First-principles data

| Formula | Symmetry | Case | Method | Mean atomic volume [A^3/atom] | experiment |
|---|---|---|---|---|---|
| tetragonal TiSn | I4/mmm, tetragonal | - | r2SCAN | 22 | - |
| L12 Fe$_3$Ga | - | uniaxial strain ε = -2.25% along [111] | WC | 12 | unstrained Fe3Ga (Pm-3m): volume = 12.67 Å³/atom (diffraction) |